First-principles data

InAuSb$_2$ (indium gold antimonide) (P3m1) was studied in PBEsol, where its volume equals 31.1 Å³/atom.

MgGa2SiN4 (I-42m) was studied in r2SCAN+D3(BJ), where its volume equals 10.8 Å³/atom.

Zn3AsCl3 (Pm) was studied in r²SCAN, where its volume equals 25.4 Å³/atom.

Within PET-MAD-S 1.6+D3(BJ) (machine-learned potential), V2S5 (P21/m) is found to have a volume of 19.9 Å³/atom.

RbMgZnBO$_3$Br$_2$ (R3) was studied in PBE0, where its volume equals 24.1 Å³/atom.

Within PET-OMat-S (machine-learned potential), GaB$_3$As$_2$PSb (Cm) is found to have a volume of 16.7 Å³/atom.

CaRh$_2$O$_6$ (calcium rhodium oxide) (P$\bar{3}$1m) was studied in MACE-MPA-0 (machine-learned potential), where its volume equals 13.2 Å³/atom.

GeSi5C2 (Pmm2) (+3.6% uniaxial strain along [100]) was studied in r2SCAN+SOC, where its volume equals 15.2 Å³/atom.

Within r²SCAN, Ti$_2$AuH$_2$ (titanium gold hydride) (I4/mmm) is found to have a volume of 10.9 Å³/atom.

NaAg$_4$Br$_5$ (sodium silver bromide) (I4/mmm) (-1.6% biaxial strain in the (001) plane) was studied in MACE-MPA-0 (machine-learned potential), where its volume equals 25.1 Å³/atom.

Within SCAN+rVV10, Ti$_2$GeAsTe$_2$ (P$\bar{4}$m2) is found to have a volume of 21.3 Å³/atom.

As measured, Ca2SnO4 (Pbam) has a volume of 13.02 Å³/atom (diffraction). Within r2SCAN+D3(BJ)-ATM, Ca2SnO4 (Pbam) is found to have a volume of 12.9 Å³/atom.

As measured, HgAs2O6 (P-31m) has a volume of 11.28 Å³/atom (293 K, diffraction). HgAs$_2$O$_6$ (P$\bar{3}$1m) was studied in PET-OMat-S (machine-learned potential), where its volume equals 12.1 Å³/atom.

Ta4Mo (R-3m) was studied in r²SCAN, where its volume equals 17.5 Å³/atom.

Within LDA, AgSr2LaSe4 (P2/m) is found to have a volume of 26.8 Å³/atom.

Within r²SCAN, ordered Mg$_{0.75}$Cd$_{0.25}$S (P$\bar{4}$3m) (-0.75% uniaxial strain along [001]) is found to have a volume of 23.2 Å³/atom.

NiCu2In4 (R-3m) was studied in PBEsol, where its volume equals 18.9 Å³/atom.

Hf$_4$CoPd intermetallic (P4/mmm) was studied in HSE06, where its volume equals 19.0 Å³/atom.

In the lab, W2CoB2 (Immm) shows a volume of 10.26 Å³/atom (diffraction). W$_2$CoB$_2$ (tungsten cobalt boride) (Immm) was studied in LDA, where its volume equals 9.9 Å³/atom.

Within PBEsol, ordered Rb$_{0.5}$Na$_{0.5}$HI$_2$ (I222) is found to have a volume of 34.4 Å³/atom.

Within PBEsol, half-Heusler HfIrBi (F$\bar{4}$3m) is found to have a volume of 21.7 Å³/atom.

Within LDA, Cs$_2$TeCl$_4$I$_2$ (I4/mmm) is found to have a volume of 33.2 Å³/atom.

Within rVV10, ordered WS$_{0.5}$Te$_{1.5}$ (Cm) (remark: doubtful: it relaxed to a cell whose proportions differ from the given one's by over 8%) is found to have a volume of 24.3 Å³/atom.

Within MACE-MPA-0 (machine-learned potential), ordered In$_{0.75}$Ga$_{0.25}$P$_{0.5}$Sb$_{0.5}$ (Cm) is found to have a volume of 29.4 Å³/atom.